Simulation summary

| crystal | space group | case | functional | remark | result | measured |
|---|---|---|---|---|---|---|
| La$_{3}$SbO$_{7}$ | #63 | - | r2SCAN | - | Raman shift Δν̃ of the most intense peak 336 cm⁻¹; strongest Raman peak area as % of total spectral area 24; Raman scattering efficiency S of the strongest mode 160 ×10⁻⁹ per cm per sr; Raman efficiency summed over all modes 670 ×10⁻⁹ per cm per sr; mean ε$_{∞}$ 4.18 | - |
| Cu2Al2TeS3 | C2 | - | r2SCAN | signs depend on the cell's orientation | NLO coefficient d22 -9.57 pm/V; NLO coefficient d16 -8.52 pm/V; NLO coefficient d14 -2.42 pm/V; NLO coefficient d23 1.55 pm/V | - |
| RhNbTa$_{4}$ | #65 | - | PBEsol + spin-orbit coupling | - | phonon cutoff energy 30 meV | - |
| Y$_{4}$O$_{4}$S$_{3}$ | #38 | at T = 600 K | r2SCAN | - | frequency at which the normalised accumulated lattice thermal conductivity for 100 nm crystallites reaches 50% 91 cm⁻¹; frequency at which the normalised accumulated lattice thermal conductivity for 100 nm crystallites reaches 90% 401 cm⁻¹ | - |
| cadmium sulphide | #160 | - | r2SCAN + spin-orbit coupling | - | relaxation-time-normalized electrical conductivity of the undoped crystal parallel to the a axis at 900 K 0.00028 ×10¹⁸ per Ω m s; intrinsic c-axis conductivity per unit relaxation time (σ$_{c}$/τ) at T = 900 K 0.00029 ×10¹⁸ per Ω m s | - |
| monoclinic wolframite-type copper(II) tungstate | - | - | r2SCAN | - | Δa/a (%) per 1% ΔV/V 0.52; percent change in lattice parameter b per 1% change in volume 0.13; per cent change in c-axis length for a unit-cell volume change of 1 per cent 0.41 | - |
| Ba4ZrRu3O12 | R-3m | - | r2SCAN | - | magnetic moment per atom 0.00 Bohr magnetons per atom | - |
| MoO$_{5}$P | #9 | - | r2SCAN+U | - | rms vibrational amplitude of O in the a direction at 298 K 0.099 Å; root-mean-square displacement of oxygen atoms along b at 298 K 0.092 Å; u$_{rms}$,∥c(O, 298 K) 0.098 Å | - |
| AgMgAlF6 | P-31c | electrons | r2SCAN + spin-orbit coupling | - | thermoelectric power (TEP) at 300 K with doping of 1e+18 per cubic centimetre -425 uV/K; thermoelectric power (TEP) at 300 K with doping of 1e+19 per cubic centimetre -232 uV/K; thermoelectric power (TEP) at 300 K with doping of 1e+20 per cubic centimetre -78 uV/K | - |
| RbCa2Ta3O10 | P4/mmm | electrons | r2SCAN + spin-orbit coupling | - | thermoelectric power (TEP) at 900 K with doping of 1e+18 per cubic centimetre -547 uV/K; thermoelectric power (TEP) at 900 K with doping of 1e+19 per cubic centimetre -350 uV/K; thermoelectric power (TEP) at 900 K with doping of 1e+20 per cubic centimetre -166 uV/K | - |
| cubic BZO | #221 | - | r2SCAN | - | E$_{form}$ -3.60 eV per atom | formation enthalpy = -1780 kJ/mol (cubic perovskite, powder, 298.15 K, emf third-law analysis combined with binary oxide data) |
| CrBa$_{3}$N$_{3}$ | #176 | - | r2SCAN | - | mean onsite force constant of the barium atoms 76 N/m; mean onsite force constant of the chromium atoms 598 N/m; mean onsite force constant of the nitrogen atoms 195 N/m | - |
| tellurium dioxide | #5 | - | r2SCAN | - | stiffness matrix element C$_{11}$ 32.0 GPa; stiffness matrix element C$_{12}$ 23.3 GPa; stiffness matrix element C$_{13}$ 19.5 GPa; stiffness matrix element C$_{22}$ 33.4 GPa; stiffness matrix element C$_{23}$ 11.5 GPa; stiffness matrix element C$_{33}$ 124 GPa | - |
| NbLaSr$_{2}$N$_{4}$ | #31 | - | r2SCAN | signs depend on the cell's orientation | ionic contribution to the clamped EO tensor element r$_{33}$ 5.05 pm/V; ionic contribution to the clamped EO tensor element r$_{23}$ -2.27 pm/V; ionic contribution to the clamped EO tensor element r$_{13}$ -2.17 pm/V; ionic contribution to the clamped EO tensor element r$_{42}$ -0.50 pm/V; ionic contribution to the clamped EO tensor element r$_{51}$ -0.61 pm/V | - |
| Nb$_{3}$S$_{2}$ | #139 | - | r2SCAN | - | bulk resistivity at room temperature 32.0 μΩ·cm | - |
| HfTa2C3 | Immm | - | PBEsol + spin-orbit coupling | - | electron–phonon coupling constant λ 0.59; Σλ_ν/λ for the three lowest phonon branches (ν = 1–3) 31 %; superconducting transition temperature 3.9 K; anisotropic superconducting transition temperature 4.0 K; superconducting transition temperature from the McMillan formula 4.8 K; superconducting transition temperature from the Allen–Dynes formula 4.9 K | - |